First-principles data

formula; symmetry; system; functional; remark; result; lab value
ZrMoSeTe₃; No. 156; -; OFR2; -; density of states within about 0.4 eV of the Fermi level 0.360 states/eV per atom; -
Nb3Ge2; P4/mbm; neutral Nb-on-Ge antisite, 30-atom cell, Ge-rich; MACE-MPA-0 (machine-learned potential); -; formation energy 3.05 eV; -
Y2Pd4Ga3Ge; P-4m2; -; BEEF-vdW; -; density of states within about 0.4 eV of the Fermi level 0.518 states/eV per atom; -
Y8Bi3SbTe4; R-3m; neutral Te vacancy (site 1 of 2), 32-atom cell, from the pure elements; DFT-PBEsol; -; formation energy 3.75 eV; -
SrAu₃Sn₂; No. 12; -; DFT-PBEsol; -; "density of states within about 0.4 eV of the Fermi level 0.334 states/eV per atom; shear modulus (Hill average) 18.80 GPa; Young's modulus (Hill average) 52.03 GPa; Poisson's ratio (Hill average) 0.384; longitudinal speed of sound in a polycrystal 2.978 km/s; transverse speed of sound in a polycrystal 1.292 km/s"; -
ZnInNO; No. 26; (010) slab, 17.4 Å thick; r2SCAN+D4; -; surface energy 1.90 J/m²; -
Ba₃SrTa₂O₉; No. 164; Se_Ta defect, 1/4 substitution; DFT-PBEsol; -; "theoretical widest gap near the Fermi level 2.369 eV; theoretical gap between filled and empty levels 0.059 eV"; -
LiAuS₂; No. 12; (010) slab, 12.4 Å thick; DFT-HSE06; -; theoretical band gap 1.10 eV; -
Cr₃Ni; No. 223; -; DFT-PBEsol; -; density of states within about 0.4 eV of the Fermi level 1.378 states/eV per atom; -
Cs₂LiMnO₄; No. 36; N_O defect (site 2 of 3), 1/16 substitution; DFT-r2SCAN; doubtful; theoretical widest gap near the Fermi level 0.902 eV; -
In₅Ga₃P₄As₄; No. 8; Ga_In⁰ defect (site 2 of 5), 32-atom supercell; GW (G0W0@r2SCAN); -; "theoretical widest gap near the Fermi level 1.059 eV; theoretical gap between filled and empty levels 1.059 eV"; -
orthorhombic silver aluminate; -; -; HISS; -; "theoretical widest gap near the Fermi level 3.250 eV; theoretical gap between filled and empty levels 3.250 eV"; band gap = 2.83 eV
Zr₅Ti₅Ge₆; No. 38; Ge_Ti⁰ defect (8-fold site), 32-atom host supercell, chemical potentials taken from the elemental phases; DFT-PBEsol; -; formation energy 1.91 eV; -
BaLa₂MnS₅; No. 140; Lu_La defect, 1/8 substitution; optB88-vdW; not the ground state; "net spin moment of the cell 20 μB; largest spin moment on one atom 3.932 μB"; -
Ti3Ag2; I4/mmm; -; DFT-r2SCAN; -; density of states within about 0.4 eV of the Fermi level 1.035 states/eV per atom; -
Fr3Cu3As2; R-3m; Sn substituting for As, 1 in 8; DFT-HSE06; doubtful; theoretical widest gap near the Fermi level 0.528 eV; -